Cs3Cu2Br5 (Pnma): theory against experiment

Volume
- calculated, r2SCAN+rVV10: 34.58 Å³/atom
- expt.: 35.68 Å³/atom (diffraction)